Simulation summary

Compound  Symmetry  expt.  Theory  Bulk modulus [GPa]
Ta5N6  #193  bulk modulus = 287 GPa (powder, synchrotron XRD in a diamond anvil cell to 41 GPa)  DFT (r2SCAN)  309
AgAu2  #71  -  DFT (r2SCAN)  136
TaMoFe4  F-43m  -  DFT (r2SCAN)  204
tetragonal FeS  -  FeS (troilite, P-62c): bulk modulus = 82 GPa (single crystal, 298 K, DAC XRD compression)  r2SCAN+rVV10  33
Mg3Au2Ga3  #63  -  DFT (r2SCAN)  76
K2NaRhF6  #225  -  DFT (r2SCAN)  52
Nb3Mn8Ga  #160  -  DFT (r2SCAN)  88
Zr5Mn4Rh  #123  -  DFT (r2SCAN)  91